Dion–Jacobson layered perovskite KCa2Nb3O10 (P21/m): theory against experiment

Band gap. In the lab it is 3.5 eV (optical gap, at an unstated temperature). Calculations give 3.45 eV with HSE06 and 2.47 eV with r2SCAN.

Volume. In the lab it is 13.85 Å³/atom (diffraction). Calculations give 13.84 Å³/atom with HSE06 and 13.79 Å³/atom with r2SCAN.